DFT results

hybrid DFT (HSE06) gives bcc chromium a volume of 14.3 Å³ per atom. Measurements on it find a volume of 11.99 Å³/atom (diffraction).
HSE06, corrected for spin-orbit coupling predicts that InI (Cmcm) has a calculated band gap of 1.77 eV.
DFT (PBE) gives cesium lutetium selenide (CsLu7Se11) (Cmce) a volume of 29.2 Å³ per atom. Experiment gives it a volume of 28.19 Å³/atom (293 K, diffraction).
r2SCAN+D4 predicts that rocksalt lanthanum phosphide has a volume of 27.7 Å³ per atom. Experiment gives it a volume of 27.34 Å³/atom (diffraction).
vdW-DF-cx predicts that rocksalt barium sulfide (Fm-3m) has a lattice constant a of 6.343 Å. In experiments on it, a = 6.37 Å (face-centered cubic).
optB88-vdW gives ZrSeS (P3m1) a lattice constant a of 3.736 Å and a lattice constant c of 6.042 Å.
QSGW with the vertex predicts that barium bismuth indium selenide (Ba2BiInSe5) (Cmc2_1) (structure from r2SCAN with the rVV10 vdW correction) has a calculated least direct gap of 2.56 eV.
PET-OMAD, Reuss's bound at 300 K, on a structure that the potential relaxed and DFT didn't gives gold (Fm-3m) a bulk modulus of 152 GPa. When it is measured, the bulk modulus is 173.2 GPa (300 K).
BLYP predicts that Bi1 Ge1 Rb1 S4 (P2_1/c) (remark: it relaxed far from the starting structure) has a volume of 34.6 Å³ per atom. Measurements on Bi1 Ge1 Rb1 S4 (P21/c) find a volume of 27.41 Å³/atom (153 K, diffraction).
BLYP predicts that K2EuSiSe5 (P21/c) has a volume of 32.2 Å³ per atom. Experiment gives it a volume of 28.44 Å³/atom (171 K, diffraction).
CAM-B3LYP predicts that diamond cubic silicon (Fd-3m) (based on the r2SCAN crystal structure) has a calculated band gap of 3.79 eV. Measurements on it find a band gap of 1.12 eV (diamond cubic, 300 K, absorptance spectroscopy with Tauc analysis).
RPBE gives Heusler Rh2MnSn (Fm-3m) a volume of 15.9 Å³ per atom. When it is measured, the volume is 15.20 Å³/atom (diffraction).
HSEsol gives spinel cadmium chromite a highest phonon at Γ with LO-TO splitting of 719 cm⁻¹.
RPBE gives eitelite Na2Mg(CO3)2 an elastic constant C33 of 68.0 GPa, an elastic constant C44 of 12.6 GPa and an elastic constant C66 of 52.1 GPa.
B3LYP predicts that Na2In2GeS6 (Cc) has a calculated band gap of 3.48 eV. Experimentally, it has a band gap of 3.17 eV (powder, 298 K, UV-vis diffuse reflectance).
r2SCAN+rVV10 gives BaTiSi3O9 (P-6c2) a formation energy of -3.24 eV per atom.
DFT (LDA) gives CsBa2SnS4Cl (P21/c) a volume of 28.8 Å³ per atom. As measured, it has a volume of 30.44 Å³/atom (153 K, diffraction).
r2SCANh gives the Sc-Ag compound ScAg2 (I4/mmm) a lattice constant a of 3.529 Å and a lattice constant c of 8.926 Å. Experimentally, it has a = 3.519, c = 8.992 Å (MoSi2 type).
RPBE predicts that Heusler Rh2MnGe (Fm-3m) has a volume of 14.3 Å³ per atom.
vdW-DF-cx gives dysprosium copper germanide (DyCuGe) (P6_3mc) a formation energy of -0.75 eV per atom.
vdW-DF2 gives sulvanite copper niobium sulfide a volume of 23.1 Å³ per atom. Measurements on it find a volume of 20.80 Å³/atom (294 K, diffraction).
r2SCANh predicts that stibnite antimony sulfide (Pnma) has a Debye temperature of 195 K. As measured, it has a Debye temperature of 310 K (orthorhombic).
rev-vdW-DF2 gives N8 Si5 Sr2 (Pmn2_1) a calculated band gap of 3.13 eV. Measurements on it find an optical gap of 4.4 eV (approximate, reflection spectrum).
DFT (PBE) predicts that silver(I) tungstate (Pnn2) has a formation energy of -1.25 eV per atom. In the lab, Ag2WO4 (phase not stated) shows a formation enthalpy of -965.71 kJ/mol.
PBE0 predicts that normal spinel magnesium aluminate has a calculated least direct gap of 7.96 eV.
optB86b-vdW predicts that CaMg2Bi2 (P-3m1) has a lattice constant a of 4.748 Å and a lattice constant c of 7.624 Å. In experiments on it, a = 4.724 Å (trigonal CaAl2Si2-type, 300 K, powder XRD).
hybrid DFT (HSE06) predicts that In1 P2 Se6 Tl1 (P-1) (remark: it relaxed far from the starting structure) has a lattice constant a of 6.535 Å, a lattice constant b of 8.241 Å, a lattice constant c of 12.310 Å, a cell angle α of 104.00 degrees, a cell angle β of 93.72 degrees and a cell angle γ of 107.99 degrees.
revPBE predicts that Tm2CdS4 (Fd-3m) has a volume of 25.6 Å³ per atom.
r2SCAN0 predicts that the Sm-Pd-Al compound SmPd2Al3 (P6/mmm) has a lattice constant a of 5.414 Å and a lattice constant c of 4.170 Å. Measurements on SmPd2Al3 (P6/mmm) find a = 5.397, c = 4.199 Å (single crystal, 20 K, single-crystal neutron diffraction).
DFT (r2SCAN) predicts that corundum-type Mg4Ta2O9 (P-3c1) has a lattice constant a of 5.161 Å and a lattice constant c of 14.049 Å. Experimentally, it has a = 5.165, c = 14.046 Å (diffraction).
RPBE predicts that double perovskite barium magnesium tungstate (Fm-3m) has a calculated band gap of 2.90 eV.
r2SCAN+D4 predicts that spinel LiTi2O4 (remark: the same as without the splitting, since it is a metal in r²SCAN+D4) has a highest phonon at Γ with LO-TO splitting of 642 cm⁻¹.